Within r2SCAN+rVV10, a neutral Se interstitial in KCr5Se8 (C2/m) (28-atom cell) is found to have a total magnetization of the cell of 30 μB and a largest local spin magnetic moment μ_spin of 3.123 μB.

Pt substituting for Au (3-fold site) in Sr3Au4Al2 (C2/m) (1 in 12) was studied in OFR2, where its near-Fermi-level density of states (DOS, window half-width ≈ 0.4 eV) equals 0.543 states/eV per atom.

Within r2SCAN, Y3Ga (Cmmm) is found to have a near-Fermi-level density of states (DOS, window half-width ≈ 0.4 eV) of 1.062 states/eV per atom, an arithmetic mean of the Voigt and Reuss shear moduli of 28.26 GPa, a Young's modulus (Voigt–Reuss–Hill average) of 71.21 GPa, a Poisson's ratio (Voigt–Reuss–Hill average) of 0.260, a polycrystalline longitudinal sound velocity of 4.207 km/s and an isotropic aggregate VS of 2.396 km/s.

Within PBEsol, P substituting for Sn in Sn2TiO4 (P42/mbc) (1 in 8) is found to have an energy of substitution of 0.20 eV.

The (100) surface of USbSe (P4/nmm, no. 129) (d_slab = 6.1 Å) was studied in r2SCAN, where its γ_surf equals 0.92 J/m^2.

Within r2SCAN, Bi₂BaB₂O₇ (R32, no. 155) is found to have a me* of 0.60 m_e.

Within HSE06, the (010) surface of SnCd₂Cs₂Te₄ (C2/m, no. 12) (d_slab = 4.6 Å) is found to have a theoretical minimum direct energy gap of 2.120 eV.

The (100) surface of plutonium (Pu) (Fddd, no. 70) (d_slab = 9.6 Å) was studied in r2SCAN, where its workfunction equals 3.11 eV.

Within HSE06, a neutral Va_Zn center (site 2 of 3) in Zn₃Sr₄Si (Pmm2, no. 25) (32-atom cell, chemical potentials of the pure elements) (remark: doubtful: it includes the strain energy of another functional's geometry) is found to have an E_f of 1.02 eV.

A 2D sheet of Ge₂SeTe (R3m, no. 160) (3L) was studied in LDA+SOC (remark: doubtful), where its workfunction equals 3.85 eV.

A neutral Hᵢ center in Ga₂In₂P₃As (R3m, no. 160) (48-atom simulation cell) was studied in HSE06, where its theoretical energy separation between the highest filled and lowest empty states equals 0.000 eV.

Within HSE06, the (001) surface of V₄SbSe₈ (F4̄3m, no. 216) (d_slab = 15.3 Å) is found to have a workfunction of 5.31 eV.

The (110) surface of PbCa₃H₂ (Cmcm, no. 63) (d_slab = 20.8 Å) was studied in PBEsol, where its γ_surf equals 0.87 J/m^2.

Within SevenNet-l3i5 (machine-learned potential), Pd₂Sc₃ (P4/mmm, no. 123) is found to have a heat of formation of -0.74 eV/atom.

Within r2SCAN+rVV10, a neutral S vacancy in CsFeS2O8 (P-3) (36-atom cell) (remark: not the ground state) is found to have a theoretical widest band gap in the vicinity of the Fermi level of 1.097 eV and a theoretical energy separation between the highest filled and lowest empty states of 1.097 eV.

AlGaTa₄C₂ (Amm2, no. 38) was studied in r2SCAN, where its average volume per atom equals 14.3 Å³ per atom.

Within HSEsol, AuCu2Sn4 (R-3m) is found to have a theoretical electronic band gap of 0.00 eV.

When MgZn2O3 (alloy, P63mc) is measured, the band gap is 3.99 eV (film, optical transmission). A neutral Zn-on-Mg antisite in MgZn2O3 (Pmn21) (48-atom cell) was studied in M08-SO, where its theoretical widest band gap in the vicinity of the Fermi level equals 5.325 eV and its theoretical energy separation between the highest filled and lowest empty states equals 5.325 eV.

RhLaAsF (P4/nmm, no. 129) was studied in HSE06 (remark: doubtful: it includes the strain energy of another functional's geometry), where its heat of formation equals -2.27 eV/atom.

A Bi_Si center (site 1 of 4) in MoWSi₄C₆ (P3m1, no. 156) (sublattice concentration 1/16) was studied in r2SCAN, where its a-axis lattice constant equals 3.117 Å, its lattice constant c equals 16.35 Å, its average of the 4 shortest interatomic distances from the doping site equals 2.206 Å and its lattice volume change on a per-atom basis equals 2.451 %.

Within r2SCAN+rVV10, a neutral Nᵢ center in CrW₃CN₃ (P3m1, no. 156) (32-atom cell, chemical potentials of the pure elements) is found to have an E_f of 3.20 eV.

Within r2SCAN, Ge substituting for W in D019 WCo3 (P63/mmc) (1 in 6) (remark: doubtful: it includes the strain energy of another functional's geometry) is found to have an energy of substitution of 0.21 eV.

Within r2SCAN, a neutral Va_Ti center (next to 8 Al, 1 Ta and 3 Ti) in Al₆TaTi₅ (Cmmm, no. 65) (36-atom simulation cell) is found to have a near-Fermi-level density of states (DOS, window half-width ≈ 0.4 eV) of 0.744 states/eV per atom.

Ti3AuC (Pm-3m) was studied in PBEsol, where its near-Fermi-level density of states (DOS, window half-width ≈ 0.4 eV) equals 0.679 states/eV per atom.

MgCu6O8 (Fm-3m) was studied in r2SCAN, where its near-Fermi-level density of states (DOS, window half-width ≈ 0.4 eV) equals 0.437 states/eV per atom.

A Sr_La center in Bi₄La₃Ca (Pm3̄m, no. 221) (sublattice concentration 1/12) was studied in SOGGA, where its near-Fermi-level density of states (DOS, window half-width ≈ 0.4 eV) equals 0.815 states/eV per atom.

Within PET-MAD-S 1.6 (machine-learned potential), the (100) surface of SnAu₃Sb₂ (I4/mmm, no. 139) (d_slab = 8.0 Å) is found to have a γ_surf of 0.56 J/m^2.

Y2Ni2O7 (Fd-3m) was studied in optPBE-vdW, where its theoretical widest band gap in the vicinity of the Fermi level equals 0.460 eV and its theoretical energy separation between the highest filled and lowest empty states equals 0.460 eV.

A Pt_Al center in L21 AlFe₂Mn (x_Pt = 25%) was studied in r2SCAN (remark: not the ground state), where its near-Fermi-level density of states (DOS, window half-width ≈ 0.4 eV) equals 0.776 states/eV per atom, its spin polarization ratio near the Fermi energy equals -41.96 %, its total magnetization of the cell equals 31.51 μB and its largest local spin magnetic moment μ_spin equals 2.892 μB.

Ca₂Sr₂CdO₅ (Cm, no. 8) was studied in SevenNet-l3i5 (machine-learned potential), where its heat of formation equals -2.47 eV/atom.

RbPt2Se3 (R-3m) was studied in r2SCAN, where its a-axis lattice constant equals 7.430 Å and its lattice constant c equals 20.45 Å.

Pd₅YMgAsP (P4mm, no. 99) was studied in MACE-MPA-0 (machine-learned potential), where its heat of formation equals -0.79 eV/atom.